First-principles data

[r2SCAN] calcite CaCO3 (R-3c), -0.8% biaxial strain in the (0001) plane: average volume per atom = 12.3 Å3/atom [experiment: unstrained CaCO3 (R-3c): volume = 12.20 Å³/atom (diffraction)]
[PBEsol] tantalum vanadium selenide (TaVSe5) (I4mm), at a pressure of 3 GPa: average volume per atom = 33.8 Å3/atom
[MACE-MPA-0 (machine-learned potential)] ordered Hf0.25Ti0.75Si (Pm), under uniaxial strain of +2.4% in the [001] direction, other dimensions fixed: strain energy = 5.676 meV/atom, uniaxial stress (tension positive) = 4.862 GPa
[r2SCAN] PbAl7 intermetallic (P4/mmm) (remark: without LO-TO splitting): ω_max(Γ) = 316 cm-1
[LDA] Re3Se5S, sheet: total magnetic moment per atom = 0.00 μB per atom
[SevenNet-0+D3(BJ) (machine-learned potential)] ordered In0.5Ga0.5P (P3m1): average volume per atom = 22.8 Å3/atom
[LDA] rock-salt TiN (Fm-3m), +1.5% [110] uniaxial strain: minimum optical phonon frequency ω_min at the Γ point (imaginary modes negative) = 534.9 cm-1
[PET-OMat-S (machine-learned potential)] Ti2WAl9 intermetallic (P4/mmm): Voigt–Reuss–Hill shear modulus = 50.48 GPa, Hill Young's modulus E_H = 131.1 GPa, elastic stiffness c11 = 143.8 GPa, elastic stiffness c12 = 93.50 GPa, elastic stiffness c13 = 86.06 GPa, elastic stiffness c33 = 157.9 GPa
[PBE] R-Nb2O5 (C2/m), biaxially strained by +2% in the (001) plane, cell otherwise fixed (remark: doubtful): strain energy = 13.86 meV/atom
[PBEsol] PtIn2 intermetallic (Fm-3m) (remark: without LO-TO splitting): ω_max(Γ) = 139 cm-1
[LDA] tantalum vanadium nitride (TaVN2) (P3m1), under uniaxial strain of -3% in the [0001] direction, other dimensions fixed: electronic DOS in a window of about ±0.4 eV centered on the Fermi energy = 0.542 states/eV per atom
[PET-OMAD-S (machine-learned potential)] barium lead hafnium oxide (BaPbHf2O6) (P4/mmm), biaxially strained by -2.4% in the (001) plane, cell otherwise fixed: strain energy = 23.08 meV/atom, mean in-plane stress σ_∥ (positive = tensile) = -11.68 GPa